We ran rev-vdW-DF2 on a neutral platinum vacancy defect in rhombohedral PtTe (platinum telluride) (space group R-3m, rhombohedral) (supercell of 28 atoms) and found that its mean outward shift of the defect site's first shell of neighbours is -0.272 Å and its largest shift of a host atom is 0.376 Å. When the (11-20) surface of V2CO (space group R-3m) (7.3 Å film) is calculated with GGA-PBEsol, the work function is 4.0 eV. When WSSe (R3m) is measured, the optical gap is 1.77 eV (film, 1 layer, 295 K, micro-photoluminescence peak). When a 2D sheet of rhombohedral WSSe (space group R3m, rhombohedral) (thickness of 2 layers) is calculated with DFT-LDA, the calculated band gap is 1.1 eV. We ran GGA-PBEsol on a neutral Cd-on-Sc antisite (site 2 of 2) in Sc6CdIn (space group P-6m2) (24-atom cell, from the pure elements) and found that its formation energy is -0.2 eV. We ran r2SCAN+rVV10 on Bi substituting for Sn (site 4 of 4) in Sn4GeS5Se5 (space group P3m1) (8.33% Bi) and found that its calculated gap between filled and empty levels is 0.000 eV. We ran HSE on the (11-20) surface plane of rhombohedral Sc3AlN4 (scandium aluminum nitride) (space group R-3m, rhombohedral) (film thickness 7.7 Å) and found that its calculated smallest direct gap is 1.330 eV. We ran DFT-LDA on an oxygen-on-nitrogen substitution (next to 6 Sc) in trigonal Sc2InN3 (scandium indium nitride) (space group P-3m1, trigonal) (substituted fraction x = 1/12) (remark: doubtful: it includes the strain energy of another functional's geometry) and found that its substitution energy is -2.4 eV. We ran GGA-PBEsol on a neutral argon interstitial defect in rhombohedral GeSi9 (space group R3m, rhombohedral) (40-atom host supercell, Ge-rich regime) (remark: doubtful: the cell, or its vacuum, may be too small for this result) and found that its formation energy is 4.9 eV. We ran GGA-PBE on a neutral molybdenum vacancy defect in trigonal molybdenum phosphide (space group P3m1, trigonal) (supercell of 36 atoms) and found that its density of states within about 0.4 eV of the Fermi level is 0.416 states/eV per atom. We ran GGA-PBE on the (010) surface plane of monoclinic NiPdGeSi (space group P2_1/m, monoclinic) (film thickness 6.9 Å) and found that its work function is 4.4 eV. When the (0001) surface plane of rhombohedral bismuth (film thickness 7.8 Å) is calculated with GGA-PBE (remark: doubtful), the density of states within about 0.2 eV of the Fermi level is 0.107 states/eV per atom. We ran HSE06@PBE on the (001) surface plane of scheelite-type lead tungstate (film thickness 12.2 Å) and found that its ionization potential is 8.2 eV.